Computed values

In experiments on Cu2CdSnSe4 (stannite, I-42m) at ambient pressure, the band gap is 0.94 eV (300 K, direct, average or recommended value). stannite copper cadmium tin selenide (P = 2 GPa) was studied in hybrid DFT (HSE06), where its calculated min. direct gap equals 0.370 eV.
Within SevenNet-0+D3(BJ) (machine-learned potential), trigonal MgZn2O3 [P3m1, No. 156] (P3m1 site ordering, fraction of unlike pairs = 33%) is found to have a volume per atom of 12.1 Å³/atom.
monoclinic AlNbBi2Cl2 [P2/m, No. 10] was studied in r²SCAN+rVV10, where its electronic DOS in a window of about ±0.2 eV centered on the Fermi energy equals 0.635 states/eV per atom.
monoclinic FeCo2NiB4 [Pm, No. 6] (P = 16 GPa) was studied in DFT (r2SCAN), where its volume per atom equals 7.4 Å³/atom.
RbK2Mn2F7 [I4/mmm] (+0.5% biaxial strain in the (001) plane) was studied in vdW-DF (remark: not the ground state), where its direction-averaged hole mass mh (harmonic mean) equals 1.289 m₀ and its highest spin moment of any atom equals 4.637 μB.
orthorhombic PdNi3 [Cmmm, No. 65] was studied in PW91, where its ΔHf equals 0.07 eV/atom.
Within PET-MAD-S 1.6+D3(BJ) (machine-learned potential), rhombohedral CaZnF2I2 [R-3m, No. 166] is found to have an elastic stiffness c11 of 16.99 GPa, an elastic stiffness c12 of 5.31 GPa, an elastic stiffness c13 of 11.59 GPa, an elastic stiffness c33 of 33.05 GPa and an elastic stiffness c44 of -15.30 GPa.
Measurements on LiCl (Fm-3m) find a formation enthalpy of -408.5 kJ/mol (compiled standard enthalpy). B1 lithium chloride was studied in DFT (r2SCAN), where its ΔHf equals -2.08 eV/atom.
C14 YOs2 [P63/mmc] was studied in SevenNet-0 (machine-learned potential), where its volume per atom equals 18.2 Å³/atom.
Within DFT (PBE), pseudobrookite-type magnesium dititanate (+1.5% isotropic strain within the (001) plane) is found to have an energy relative to the unstrained structure of 5.308 meV per atom and a mean in-plane stress σ∥ (positive = tensile) of 5.041 GPa.
In experiments on VO2 (C2/m), the density is 4.05 g/cm³ (VO2(B)) and a = 12.093, b = 3.702, c = 6.433 Å (on the paper's own axes). vanadium(IV) oxide(B) was studied in DFT (PBE), where its crystallographic density Dx equals 4.005 g/cc, its ⟨dNN⟩ equals 1.816 Å, its a-axis lattice constant equals 12.02 Å, its b-axis length equals 3.722 Å, its c-axis lattice parameter equals 6.428 Å and its angle β between the conventional lattice vectors a and c equals 107.0 deg.
Within DFT (PBEsol), L10 MnGa [P4/mmm] (spins ferromagnetic) is found to have a net magnetization of 1.20 Bohr magnetons per atom.